First-principles data

## cubic perovskite TiBaO3
GGA-PBE results
total-energy difference E − E_Amm2: 14.22 meV atom⁻¹

## rhombohedral Cd4CsAs3 (space group R-3m)
PET-OMAD-S (machine-learned potential) results
V/N: 27.4 Å^3/atom
measured: Cd4CsAs3 (P4/mmm): volume = 27.29 Å³/atom (200 K, diffraction)

## cubic BaBF4I (space group F-43m)
revPBE results
calculated minimum direct band gap: 4.986 eV

## tetragonal NbTiSr2O6 (space group P4/mmm)
SevenNet-0 (machine-learned potential) results
V/N: 13.0 Å^3/atom

## Ga2YBN4 (space group Cm)
HSEsol results
calculated minimum direct band gap: 2.659 eV

## ZrTaC2 (space group R-3m)
GGA-PBEsol results
density of states within about 0.2 eV of the Fermi energy: 0.285 states/eV per atom
average band velocity magnitude at EF: 7.193 10⁵ m/s

## monoclinic Al3GaB2N6 (space group Cm)
PBE0@PBE results
calculated Eg: 4.13 eV

## sphalerite-type CdTe
PBE+D3(BJ) results
arithmetic mean of the Voigt and Reuss shear moduli: 12.48 GPa
Hill-averaged Young's modulus: 33.92 GPa
elastic modulus C11: 49.97 GPa
elastic modulus C12: 35.36 GPa
elastic modulus C44: 17.86 GPa
measured: shear modulus = 14 GPa (polycrystal, 298 K), Young's modulus = 37 GPa (zincblende), C11 = 52.5 GPa, C12 = 37.4 GPa (single crystal, 300 K), C44 = 20.18 GPa (293 K)

## 2H-GaS
PET-MAD-S 1.6 (machine-learned potential) results
remark: doubtful: it includes the strain energy of another functional's geometry
enthalpy of formation: -0.80 eV per atom
measured: formation enthalpy = -196 kJ/mol

## trigonal Cd2CaP2 (space group P-3m1)
r²SCAN results
bulk modulus B0: 61 GPa

## monoclinic Pt3TeSe5 (space group Cm), +1.6% (010) biaxial strain, out-of-plane dimension fixed
PBE+D3(BJ) results
density of states within about 0.2 eV of the Fermi energy: 0.284 states/eV per atom
elastic strain energy: 5.145 meV atom⁻¹
mean in-plane normal stress in the tension-positive convention: 2.422 GPa

## orthorhombic ReCrW2O12 (space group Imm2)
PET-OMat-S (machine-learned potential) results
V/N: 13.9 Å^3/atom